[DFT-HSE06] LiLuFeH₆ (space group F4̄3m, cubic): computed band gap = 4.0 eV
[DFT-HSE06] ZnGeAs₂ (space group Pmc2₁, orthorhombic): computed band gap = 0.4 eV; vs experiment: ZnGeAs2 (chalcopyrite, I-42d): band gap 1.15 eV (300 K)
[DFT-HSE06] InSe₂ (space group C2/m, monoclinic): computed band gap = 0.9 eV
[DFT-r2SCAN] Tb4CuAl12 (space group Im-3m) (remark: 4f levels left out): computed band gap = 0.0 eV
[DFT-r2SCAN] HfSb (space group P213): computed band gap = 0.0 eV
[DD-RSH-CAM] Mg₂AlF₇ (space group C2/m, monoclinic): computed band gap = 14.2 eV
[DFT-r2SCAN] ScZrVB₆ (space group P6̄m2, hexagonal): computed band gap = 0.0 eV
[DFT-HSE06] Hf₆WO₆N₆ (space group R3̄, rhombohedral): computed band gap = 2.7 eV
[DFT-r2SCAN] KTe₂O₆ (space group C2/m, monoclinic): computed band gap = 1.7 eV
[DFT-r2SCAN] Co₃Ge₂Si (space group P6̄, hexagonal): computed band gap = 0.0 eV
[DFT-HSE06] BiSbS4 (space group C2/m): computed band gap = 1.6 eV
[DD-r2SCANH with spin-orbit coupling] delafossite CuScO2 (space group R-3m): computed band gap = 4.0 eV; vs experiment: optical gap 3.88 eV (3-layer polytype, powder, UV-vis absorption spectra)
[DFT-r2SCAN] BiSbF₆ (space group Pmn2₁, orthorhombic): computed band gap = 5.3 eV
[r2SCAN+rVV10] Cu₂HgSnTe₂Se₂ (space group C2, monoclinic): computed band gap = 0.0 eV
[r2SCANh] Zn₃Ti₄Mo₃O₂₀ (space group P2/c, monoclinic): computed band gap = 3.6 eV
[DFT-HSE06] LuBi₃O₆ (space group P31c, trigonal): computed band gap = 2.5 eV
[DFT-HSE06] InP₈N₁₄ (space group Imm2, orthorhombic): computed band gap = 4.4 eV
[DFT-HSE06] columbite-type MgNb₂O₆: computed band gap = 5.3 eV; vs experiment: optical gap 4.2 eV (single crystal, 15 K, optical absorption edge)
[DFT-HSE06] Na₂(H₂O₂)(PF₆)₂ (space group P1̄, triclinic): computed band gap = 7.0 eV
[HSE06+D3] CaIn₂SbAs (space group P3̄m1, trigonal): computed band gap = 0.3 eV
[DFT-r2SCAN] Zr4AlN2 (space group Cmcm): computed band gap = 0.0 eV
[DFT-HSE06] CrVO₂(OH)₂ (space group P2₁/c, monoclinic): computed band gap = 2.3 eV
[r2SCAN+rVV10] Zn₂AuAlTe₄ (space group Pmn2₁, orthorhombic): computed band gap = 1.4 eV
[DD-RSH-CAM with spin-orbit coupling] RhBO₃ (space group Cmcm, orthorhombic): computed band gap = 4.1 eV
[DFT-HSE06] RbK7Ta8O24 (space group Pm-3m): computed band gap = 3.6 eV
[DFT-HSE06] AlGe₂Si₂As (space group P3m1, trigonal): computed band gap = 1.0 eV
[DFT-HSE06] Cu2Ge2Te3 (space group R-3m): computed band gap = 0.8 eV
[DFT-HSE06] KBa₁₁Ru₄H₂₄O₃F (space group Pm, monoclinic): computed band gap = 3.4 eV
[r2SCAN+rVV10] β-HgS (space group F-43m): computed band gap = 0.0 eV; vs experiment: HgS (F-43m): optical gap 0.54 eV (film, absorption edge from transmission and reflection)
[DD-RSH-CAM with spin-orbit coupling] Ga₁₉P₇Se₁₃ (space group Cm, monoclinic): computed band gap = 1.6 eV
[DFT-HSE06] Ag6PbSnGe6Si2P12 (space group Cm): computed band gap = 0.7 eV
[DFT-r2SCAN] Ga₁₁SiO₁₈ (space group Cm, monoclinic): computed band gap = 0.0 eV